V2W3 [C2/m], +3.6% axial strain in the [001] direction | DFT (PBEsol) | d_max from V to its first coordination shell: 3.103 angstrom | mean lateral strain ε_lat: -1.202 %
RuW2NbO8 [Cmmm] | DFT (PBE) | formation energy: -1.94 eV/atom
ε-FeSi [P213], -3% uniaxial strain along [001] | GW (G0W0 from PBE) (remark: doubtful: the step to a band edge, which was taken from another method's bands, may not hold here) | calculated Eg: 0.15 eV [experiment: unstrained FeSi (B20 (ε), P213): band gap 0.05 eV]
SrLa2Hf3O9 [P-3m1] | SevenNet-0 (machine-learned potential) | frequency of the lowest Γ-point optical mode (negative values denote imaginary frequencies): -154.1 cm-1
Sr3Te2O9 [R-3c] | PET-MAD-S 1.6 (machine-learned potential) | cell volume per atom: 13.7 Å³/atom
NiAg [R-3m] | DFT (PBE) | cell volume per atom: 14.3 Å³/atom
Mn2PtNi9 [P4/mmm] | SCAN | cell volume per atom: 11.2 Å³/atom
rutile NiF2 [P42/mnm], +0.8% biaxial strain in the (001) plane | PBE+U | net magnetic moment μ: 0.00 μ_B/atom
IrPt3Ge2Si2 [Pm], +2% isotropic strain within the (001) plane | DFT (PBE) | a-axis lattice constant: 5.722 angstrom | b-axis length: 3.744 angstrom | unit-cell parameter c: 6.042 angstrom | theoretical density: 12.56 g/cc | mean NN distance: 2.453 angstrom | d_min(Pt–first shell): 2.398 angstrom
SrAsNO2 [I4/mcm], fixed SrSbNO2 cell | DFT (PBEsol) | calculated Eg: 0.00 eV
51R-SiC [R3m] | revPBE+D3(BJ) (remark: doubtful: it includes the strain energy of another functional's geometry) | formation energy: -0.35 eV/atom [experiment: SiC (3C, F-43m): formation enthalpy -66.9 kJ/mol (300 K)]
In4PAs2Sb [Cm] | PET-OMAD-S (machine-learned potential) | Hill shear modulus: 23.51 GPa | Young's modulus (Voigt–Reuss–Hill average): 61.24 GPa | VRH Poisson's ratio: 0.302 | Vickers hardness (empirical model): 3.551 GPa | speed of sound (longitudinal, polycrystalline): 3.899 km/s | transverse elastic wave velocity in the polycrystal: 2.076 km/s
PtZrTiS6, atomically thin sheet, biaxial in-plane strain ε = +0.75% | PBE+SOC | average electron effective mass: 1.00 m_0
Ge4SSe3 [Pm] | rev-vdW-DF2 | theoretical density: 5.057 g/cc | mean NN distance: 2.541 angstrom | a-axis lattice constant: 4.389 angstrom | b-axis length: 3.838 angstrom | unit-cell parameter c: 10.90 angstrom | angle β between the conventional lattice vectors a and c: 90.33 deg
Mg5ZnO6 [C2/m] | DFT (PBE) | a-axis lattice constant: 13.13 angstrom | b-axis length: 3.017 angstrom | unit-cell parameter c: 6.028 angstrom | theoretical density: 4.043 g/cc | mean NN distance: 2.121 angstrom | angle β between the conventional lattice vectors a and c: 103.3 deg
TaAg [P4/nmm], fixed ZrAg cell | r2SCAN meta-GGA | DOS within ~0.2 eV of EF: 0.807 states/eV per atom | Fermi velocity averaged over the Fermi surface: 4.165 10⁵ m/s
SnSiO4 [P2], -0.8% biaxial strain in the (100) plane | DFT (PBEsol) | d_max from Si to its first coordination shell: 1.661 angstrom | ε⊥ (normal to the (100) plane): 0.524 %
RuAg [Cmmm] | DFT (PBEsol) (remark: doubtful) | net magnetic moment μ: 0.26 μ_B/atom
BaLi9Co2 [P6/mmm] | DFT (PBEsol) | net magnetic moment μ: 0.21 μ_B/atom
YInN2 [R-3m] | DFT (PBEsol) | harmonic mean of the directional hole effective masses: 0.651 m_0 | Hill shear modulus: 86.04 GPa | Young's modulus (Voigt–Reuss–Hill average): 221.3 GPa | second-order elastic constant C11: 327.7 GPa | second-order elastic constant C12: 110.3 GPa
Ba3RuMn2O9 [Cm] | PBE+U | calculated lowest unoccupied minus highest occupied band energy on the Brillouin-zone sampling grid (can exceed the band gap, 0 if smaller than 0.1 eV): 0.81 eV
K2SnBrClI4 [I4mm] | PBE0@PBE | calculated direct gap Eg,dir: 2.003 eV
silver indium ditelluride (AgInTe2) [P-4m2] | DFT (PBEsol) (remark: without LO-TO splitting) | highest phonon wavenumber at q = 0 (without LO–TO splitting): 176 cm-1 [experiment: AgInTe2 (I-42d): highest zone-centre phonon 168 cm⁻¹ (far-infrared reflectivity)]
CaCdHg6S8 [P-42m], at 2 GPa | SevenNet-0 (machine-learned potential) | cell volume per atom: 26.5 Å³/atom